## Ir2CoTa (I-4m2)
PBEsol results
remark: without LO-TO splitting
ω_max(Γ): 198 cm⁻¹

## SrBa2As2 (P-3m1)
PET-OMat-S+D3(BJ) (machine-learned potential) results
remark: without LO-TO splitting
ω_max(Γ): 144 cm⁻¹

## Rh3Si (I4/mcm)
PBEsol results
remark: without LO-TO splitting
ω_max(Γ): 407 cm⁻¹

## NiNbGe (P63mc)
PET-OMat-S (machine-learned potential) results
remark: without LO-TO splitting
ω_max(Γ): 261 cm⁻¹

## AlY3As4 (R3m)
r2SCAN results
remark: without LO-TO splitting
ω_max(Γ): 346 cm⁻¹

## Sn2Cd3Se2Te3 (R3m)
MACE-MPA-0 (machine-learned potential) results
remark: without LO-TO splitting
ω_max(Γ): 135 cm⁻¹

## RhLiNa2H6 (P-3m1), (0001) plane strained biaxially by -1.6%
HSE06 results
remark: without LO-TO splitting
ω_max(Γ): 1940 cm⁻¹

## LaCaNaF6 (P3), (0001) plane strained biaxially by -1%
PBEsol results
remark: without LO-TO splitting
ω_max(Γ): 407 cm⁻¹

## AgPtMg2 (Cmmm)
HSE06 results
remark: without LO-TO splitting
ω_max(Γ): 278 cm⁻¹

## Si3Ge (C2/m)
PBEsol results
remark: without LO-TO splitting
ω_max(Γ): 492 cm⁻¹
measured: Si0.75Ge0.25 (diamond-type random alloy, Fd-3m): highest zone-centre phonon = 502 cm⁻¹ (film, 300 K, Raman scattering)

## Al2Au2SeS3 (C2), with the lattice vectors of Ag2Al2SeS3
MACE-MPA-0 (machine-learned potential) results
remark: without LO-TO splitting
ω_max(Γ): 381 cm⁻¹

## InSb-IV (Cmcm), -1.2% uniaxial strain along [001]
PBEsol results
remark: without LO-TO splitting
ω_max(Γ): 133 cm⁻¹
measured: unstrained InSb (F-43m): highest zone-centre phonon = 184.8 cm⁻¹